First-principles data

When B20 MnSi (P213) is calculated with revTPSS, the net spin moment is 0.50 μ_B/atom. When MnSi (P213) is measured, the saturation moment per atom is 0.2 μB (cubic B20, single crystal, SQUID magnetometry).
We ran DFT (PBEsol) on PtFe (P4/mmm) (on the lattice of NiFe) and found that its net spin moment is 1.12 μ_B/atom. In the lab, unstrained Fe0.5Pt0.5 (alloy, Fm-3m) shows a saturation moment per atom of 1.48 μB (4.2 K, magnetization).
When Ca4V2O9 (P63/m) is calculated with PBE+U, the net spin moment is 0.00 μ_B/atom.
We ran DFT (PBEsol) on CrMnB8 (C2/m) (+1% biaxial strain in the (001) plane) and found that its net spin moment is 0.05 μ_B/atom.
When K2Ti7Cr2O19 (C2/m) is calculated with PBE+U, the net spin moment is 0.13 μ_B/atom.
When MgFe3Se4 (P-4m2) (spins alternating (110) planes) is calculated with rev-vdW-DF2, the net spin moment is 0.00 μ_B/atom.
We ran WC on VHf2NbO8 (Cmm2) and found that its net spin moment is 0.17 μ_B/atom.
When Mn4Zn3Pd (Im-3m) is calculated with DFT (r2SCAN), the net spin moment is 0.00 μ_B/atom.